Calculated properties

| Compound | Space group | Case | Theory | Result | experiment |
|---|---|---|---|---|---|
| NaBiO3 (sodium bismuthate) | R3c, No. 161 | - | HSE06 | calculated minimum direct band gap 1.40 eV | - |
| NiAs2O6 | P-31m, No. 162 | - | HSE06 | calculated minimum direct band gap 5.23 eV; crystallographic density Dx 5.78 g/cm³; energy relative to competing phases -44 meV atom⁻¹ | - |
| NbVO5 | Pnma, No. 62 | - | HSE06 | calculated minimum direct band gap 3.31 eV; calculated fundamental gap including spin–orbit effects 3.27 eV | - |
| BaLaCuThS5 | Fmmm, No. 69 | - | HSE06 | calculated minimum direct band gap 1.71 eV; calculated fundamental gap including spin–orbit effects 1.47 eV | - |
| MgHfO3 (magnesium hafnate) | Pnma, No. 62 | - | HSE06 | calculated minimum direct band gap 6.09 eV; calculated fundamental gap including spin–orbit effects 6.08 eV | - |
| MgNiTi3SnO10 | P2/m | - | HSE06 | calculated minimum direct band gap 3.45 eV; crystallographic density Dx 4.50 g/cm³; energy relative to competing phases 41 meV atom⁻¹ | - |
| Ca4Ga6O12(O2) | Cmc2_1, No. 36 | - | HSE06 | calculated minimum direct band gap 4.46 eV; calculated fundamental gap including spin–orbit effects 4.44 eV; crystallographic density Dx 3.55 g/cm³; energy relative to competing phases 26 meV atom⁻¹ | - |
| ordered MgTe0.25Se0.75 | R-3m, No. 166 | - | HSE06 | calculated minimum direct band gap 2.10 eV; calculated fundamental gap including spin–orbit effects 0.83 eV | - |
| KNbO2 | R3m | - | HSE06 | calculated minimum direct band gap 2.37 eV; calculated fundamental gap including spin–orbit effects 1.99 eV | - |
| RbYTi2O6 | P4/mmm | - | HSE06 | calculated minimum direct band gap 4.31 eV | - |
| Li2SrO2 | Pnma, No. 62 | - | HSE06 | calculated minimum direct band gap 5.75 eV | - |
| Na2Zn3O4 | C2/c, No. 15 | - | HSE06 | calculated minimum direct band gap 2.85 eV | - |
| LaYN2 | P4/nmm, No. 129 | - | HSE06 | calculated minimum direct band gap 1.06 eV; calculated fundamental gap including spin–orbit effects 0.58 eV | - |
| Li4Ca3Si2N6 | P-1, No. 2 | - | HSE06 | calculated minimum direct band gap 4.14 eV | - |
| ordered TlIn0.5Al0.5P2 | I-4, No. 82 | - | HSE06 | calculated minimum direct band gap 1.05 eV; calculated fundamental gap including spin–orbit effects 1.01 eV | - |
| CaMg3Te4 | P-3m1, No. 164 | - | HSE06 | calculated minimum direct band gap 2.31 eV; calculated fundamental gap including spin–orbit effects 2.20 eV | - |
| CoAl3O6 | Ia-3, No. 206 | - | HSE06 | calculated minimum direct band gap 4.39 eV | - |
| CsAgUTeS2 | Cmcm, No. 63 | - | HSE06 | calculated minimum direct band gap 1.80 eV | - |
| Mg4As2O | I4/mmm, No. 139 | - | HSE06 | calculated minimum direct band gap 2.25 eV; calculated fundamental gap including spin–orbit effects 1.80 eV | - |
| La3VO6 | Cmc21 | - | HSE06 | calculated minimum direct band gap 2.59 eV; crystallographic density Dx 5.88 g/cm³; energy relative to competing phases 55 meV atom⁻¹ | - |
| Cu2Ga3Al3TeS9 | P1 | - | HSE06 | calculated minimum direct band gap 2.73 eV; calculated fundamental gap including spin–orbit effects 2.72 eV | - |
| NaInTe2 | I-42d | no spin | r²SCAN+rVV10 | calculated minimum direct band gap 1.75 eV | - |
| Tl2Sr3Mn4O12 | C2/m, No. 12 | - | HSE06 | calculated minimum direct band gap 2.80 eV | - |
| NiSnF8 | P-1 | - | HSE06 | calculated minimum direct band gap 3.40 eV; calculated fundamental gap including spin–orbit effects 3.40 eV | - |
| Ga2Sb4O9 | P-42_1c, No. 114 | - | r²SCAN+rVV10 | calculated minimum direct band gap 1.92 eV | - |
| β-tin monosulfide | - | - | HSE06+D3 | calculated minimum direct band gap 0.96 eV; calculated fundamental gap including spin–orbit effects 0.30 eV; crystallographic density Dx 5.54 g/cm³; energy relative to competing phases 17 meV atom⁻¹ | SnS (alpha-SnS, orthorhombic Pnma): smallest direct gap 1.3 eV (single crystal, 300 K, spectroscopic ellipsometry); SnS (herzenbergite, Pnma): density 5.16 g/cm³ (measured specific gravity); SnS (orthorhombic, Pnma): band gap 1.08 eV |
| V2Mo2O11 | P2_1/c, No. 14 | - | r2SCAN | calculated minimum direct band gap 1.75 eV | - |
| AlGe2VO8 | Cmmm, No. 65 | - | HSE06 | calculated minimum direct band gap 2.41 eV; calculated fundamental gap including spin–orbit effects 2.27 eV | - |
| Ca3MgSe4 | Pm-3m | - | HSE06 | calculated minimum direct band gap 2.04 eV; calculated fundamental gap including spin–orbit effects 1.89 eV | - |
| In4Sn3O12 | P-1, No. 2 | - | HSE06 | calculated minimum direct band gap 2.80 eV; calculated fundamental gap including spin–orbit effects 2.76 eV | In4Sn3O12 (R-3): optical gap 3.5 eV (rough estimate from transmission spectrum, degenerate n-type sputtered film, optical transmission) |
| Tl2Ge2S3 | R-3m, No. 166 | - | HSE06 | calculated minimum direct band gap 0.73 eV | - |
| Bi2SF4 | P-3m1, No. 164 | - | HSE06 | calculated minimum direct band gap 3.06 eV; calculated fundamental gap including spin–orbit effects 2.17 eV | - |